α-CdSO4 (Pmn21), Sb substituting for Cd, 1 in 4 by LDA (remark: doubtful: it includes the strain energy of another functional's geometry) -> substitution energy 2.76 eV
IrPt3 (P4/mmm), (110) surface, 7.9 Å film by PBE -> density of states within about 0.2 eV of the Fermi level 1.617 states/eV per atom
w-BN (P63mc) by HSE06@PBE -> calculated smallest direct gap 9.989 eV; vs experimental value: BN (hexagonal (layered), P63/mmc): smallest direct gap 6.42 eV (film, 300 K, photocurrent excitation spectroscopy)
WHfC (P3m1) by PBE -> elastic constant C13 133.9 GPa, elastic constant C33 457.0 GPa, elastic constant C44 110.2 GPa, Poisson's ratio (Hill average) 0.286, longitudinal speed of sound in a polycrystal 5.193 km/s, transverse speed of sound in a polycrystal 2.844 km/s
Ge₆SiC (P3m1), (11-20) surface, 3.8 Å film by PBEsol -> electron affinity 4.20 eV
K3NbO8 (I-42m), Na substituting for K (8-fold site), 1 in 12 by optB88-vdW -> calculated widest gap near the Fermi level 2.820 eV, calculated gap between filled and empty levels 2.820 eV
ThSi2-type BaGe2 (I41/amd), (110) surface, 6.7 Å film by PW91 -> work function 3.16 eV
Sn₂Li₅ (R-3m) by PBEsol -> formation energy -0.43 eV/atom; vs experimental value: formation enthalpy -282 kJ/mol (δ)